Compound, Space group, Case, Functional, V/N [Å3/atom], experiment
Pt3Si4, C2/m, -, r²SCAN, 16.0, -
iron(II) oxide (FeO), C2/c, -, r2SCANh, 10.0, "FeO (R-3m): volume 10.05 Å³/atom (10 K, diffraction)"
scandium tungsten molybdenum oxide (ScW12Mo11O48), Cmmm, -, r2SCAN+U, 11.8, -
vanadium manganese silicide (V2MnSi6), C222, -, r²SCAN, 12.1, -
SrNi7C32O32, R3, -, r2SCAN+rVV10, 16.5, -
scandium gallium oxide (ScGaO3), C2/m, -, HSE, 11.8, -
sodium silver antimonide (NaAgSb2), P2_1/m, -, r2SCAN+rVV10, 26.1, -
Ag3PSe4, Pmn21, -, r²SCAN, 24.4, -
LaNi2Rh3, P6/mmm, -, r²SCAN, 16.0, -
Pm-Au compound Pm3Au5, Cmcm, -, r²SCAN, 23.4, -
titanium tantalum boride (TiTa44B90), C2/m, -, r²SCAN, 9.1, -
La-Ni-Pt compound La3NiPt, P2_1/m, -, r²SCAN, 27.0, -
δ-NbNi3, -, -, r²SCAN, 12.1, volume 12.44 Å³/atom (diffraction)
scandium hafnium selenide (Sc2HfSe4), Cmmm, -, GGA-PBEsol, 21.5, -
huntite-type neodymium gallium borate, -, -, HSE, 9.8, volume 9.77 Å³/atom (diffraction)
ordered Ga1.5Al0.5O3, R-3, -, r2SCAN+rVV10, 9.6, -
yttrium silver sulfide (Y2AgS), Cmcm, -, r²SCAN, 23.1, -
Ta16C8SbAs7, P-6m2, -, GGA-PBEsol, 14.1, -
L12 Pt3Ga, -, -, r²SCAN, 14.9, Pt3Ga (P4/mbm): volume 14.76 Å³/atom (diffraction)
rubidium chromium uranium oxide (RbCrUO6), P2_1/c, -, r2SCAN+U, 16.3, "volume 16.04 Å³/atom (293 K, diffraction)"
molybdenum osmium boride (Mo2OsB2), Pnnm, -, r²SCAN, 11.1, -
Ni5(PO4)4, P-1, -, r²SCAN, 10.6, -
osmium aluminum silicide (Os3AlSi2), P4/mmm, -, r²SCAN, 12.9, -
Mg2ZnSeS2, Cmc2_1, -, r2SCAN+rVV10, 22.5, -
LaPtIn, P-62m, -, r²SCAN, 24.0, -
Y6Bi17IrO36, P1, -, r²SCAN, 17.2, -
LiCd2GaS4, I-42m, -, r2SCAN+rVV10, 22.4, -
Sr2MnTiO5, Ima2, -, r2SCAN+U, 13.7, -
ordered Cd0.75Zn0.25Se, P-43m, -, r2SCAN+rVV10, 26.8, -
V-Sn compound V3Sn, Cmcm, -, r²SCAN, 15.5, V3Sn (Pm-3n): volume 15.23 Å³/atom (diffraction)
HfTi2, Cmcm, no spin, r²SCAN, 19.0, -
HfTi2Al5, I4/mmm, -, r²SCAN, 16.4, -